Q: What does PBE+D3 give for In3PAsSb (Imm2, #44)?
A: The V/N is 30.4 Å3/atom.

Q: What does GGA-PBE give for MnZnOS (P3m1) (-1.5% uniaxial strain along [0001])?
A: The maximum site-projected spin moment is 4.422 μ_B, the strain energy is 1.268 meV per atom and the uniaxial stress σ (positive in tension) is -1.530 GPa.

Task: estimate the GGA-PBE result for Na4TeO5 (P-1, #2) (-3.6% isotropic strain within the (100) plane).
Answer: V/N 12.1 Å3/atom
As measured, unstrained Na4TeO5 (P-1) has a volume of 11.88 Å³/atom (diffraction).

Q: What does GGA-PBEsol give for TaNbO5 (P21/m, #11) (+2.4% isotropic strain within the (001) plane)?
A: The a-axis lattice constant is 3.935 Å, the unit-cell parameter b is 7.897 Å, the unit-cell parameter c is 6.709 Å, the density is 5.895 g/cm3, the mean NN distance is 1.948 Å and the shortest Ta–X distance (X in the first shell) is 1.924 Å.